Simulation summary

| crystal | space group | method | remark | result | experiment |
|---|---|---|---|---|---|
| SrZn2Al2Ge2 | P-3m1 | DFT (r2SCAN) | - | mass density 4.58 g/cm³; cohesive energy (E_coh) 3.13 eV per atom; DOS(EF) 0.108 per eV per atom | - |
| Nd2LuGa5O12 (neodymium lutetium gallium oxide) | I4122, tetragonal | DFT (r2SCAN) | - | mass density 6.95 g/cm³; decomposition energy ΔEd (compound minus competing phases) 4 meV atom⁻¹ | - |
| wurtzite BeTe | - | HSEsol | without LO-TO splitting | maximum zone-center phonon frequency (no LO-TO splitting) 522 cm^-1 | BeTe (F-43m): highest zone-centre phonon 461 cm⁻¹ (film, Raman scattering) |
| Mg3BeS4 (magnesium beryllium sulfide) | I-42m, tetragonal | DD-r2SCANH | - | theoretical bandgap energy 5.45 eV | - |